Computed values

[LDA] Lu3ScAg4 intermetallic in Im-3m: DOS at the Fermi level = 0.606 states/eV per atom
[PBE] t-zirconia, (001) plane strained biaxially by +3%: strain component in the direction normal to (001) = -1.027 %
[PBE+D3(BJ)] WMo3S3Se5 in P3m1, +4.5% shear strain between [0001] and [1-100] (remark: doubtful: the gap is so narrow that the bands may be inverted): electron effective mass m* = 0.62 m0
[PBE] Pd3Rh3SbBi5 in Cm, +2.4% uniaxial strain along [010]: D(E) averaged from about 0.4 eV below to about 0.4 eV above EF = 0.588 states/eV per atom, energy relative to the unstrained structure = 2.786 meV per atom, uniaxial normal stress (compression negative) = 1.784 GPa
[PET-OMAD-S+D3(BJ) (machine-learned potential)] Ca4PI5 in I4/mmm: enthalpy of formation = -1.73 eV atom⁻¹
[PBE] Zn3S2Se in P3m1, -1.2% biaxial strain in the (11-20) plane: lattice parameter a = 3.892 Å, lattice parameter c = 9.491 Å, ρ_calc = 4.477 g/cm3, mean nearest-neighbor separation = 2.359 Å, shortest Se–neighbor distance in the first coordination shell = 2.425 Å, first-shell Se bond distance (max.) = 2.462 Å
[SevenNet-l3i5+D3(BJ) (machine-learned potential)] ordered Ga0.5Al0.5N in P3m1: modulus of rigidity (Hill average) = 103.9 GPa, Hill-averaged Young's modulus = 263.9 GPa, single-crystal elastic constant C11 = 343.8 GPa, single-crystal elastic constant C12 = 138.2 GPa, single-crystal elastic constant C13 = 97.67 GPa, single-crystal elastic constant C33 = 363.6 GPa
[r2SCAN] Cu5In4Sn in Cm: D(E) averaged from about 0.2 eV below to about 0.2 eV above EF = 0.276 states/eV per atom
[PBEsol] α-boron, under uniaxial strain of +3% in the [1-100] direction, other dimensions fixed: energy relative to the unstrained structure = 8.743 meV per atom, uniaxial normal stress (compression negative) = 12.79 GPa
[PBEsol] BiRuO3 (bismuth ruthenium oxide) in R3c, [0001], [1-100] shear strain component = +2.25%: computed band gap Eg = 0.00 eV
[PBE+D3(BJ)] MoSSe in P3m1, (0001) plane strained biaxially by +1.5%: lattice parameter a = 3.258 Å, lattice parameter c = 24.65 Å, ρ_calc = 6.069 g/cm3, mean nearest-neighbor separation = 2.464 Å, shortest Se–neighbor distance in the first coordination shell = 2.522 Å, first-shell Se bond distance (max.) = 2.530 Å; vs expt.: MoSSe (P3m1): a = 3.25 Å (film, 1 layer, 13 K, STM height profile)
[PBEsol] LaYTa2O8 (lanthanum yttrium tantalum oxide) in P2, (010) plane strained biaxially by -2%: lattice parameter a = 5.094 Å, lattice parameter b = 5.672 Å, lattice parameter c = 5.271 Å, ρ_calc = 7.882 g/cm3, mean nearest-neighbor separation = 1.979 Å, shortest Ta–neighbor distance in the first coordination shell = 1.868 Å
[SCAN] ordered W0.25Mo0.75 in P2/m, ε_[001] = +2.4%, uniaxial: D(E) averaged from about 0.2 eV below to about 0.2 eV above EF = 0.504 states/eV per atom, mean Fermi velocity ⟨vF⟩ = 7.778 10⁵ m/s
[PBEsol] TlAsPb2N4 in I-4, pressurized to 4 GPa: computed Eg (direct) = 0.627 eV
[PBEsol] β-nickel hydride: bulk modulus K = 224 GPa; vs expt.: bulk modulus 191 GPa (gamma2, fcc metal lattice with octahedral H (rocksalt), powder, 300 K, x-ray diffraction equation of state)
[r2SCAN] ordered GaP0.5Sb0.5 in P-4m2: V/N = 24.3 Å³/atom
[PET-OMat-S (machine-learned potential)] sinoite (disilicon dinitride oxide): V/N = 12.2 Å³/atom; vs expt.: volume 11.81 Å³/atom (diffraction)
[PBE] GaY3N4 (gallium yttrium nitride) in P-43m: V/N = 16.6 Å³/atom
[PBEsol] fcc copper, pressurized to 7.5 GPa: V/N = 10.9 Å³/atom; vs expt.: Cu (Fm-3m) at ambient pressure: volume 11.81 Å³/atom (diffraction)
[r2SCAN] AlCu intermetallic in P4/mmm, (110) plane strained biaxially by +1% (remark: without LO-TO splitting): highest Γ-point phonon frequency = 261 cm^-1
[PBEsol] KSn2BiF2 (potassium tin bismuth fluoride) in P-6m2, pressurized to 2 GPa: D(E) averaged from about 0.2 eV below to about 0.2 eV above EF = 0.363 states/eV per atom
[r2SCAN] Ca2ZrTiO6 (calcium zirconium titanium oxide) in P4/mmm: enthalpy of formation = -3.36 eV atom⁻¹
[PBE+D3] perovskite potassium zinc fluoride in Pm-3m, ε_[001] = +1%, uniaxial: electron effective mass m* = 0.77 m0
[LDA] CuGaAl intermetallic in Pmmm (remark: without LO-TO splitting): highest Γ-point phonon frequency = 339 cm^-1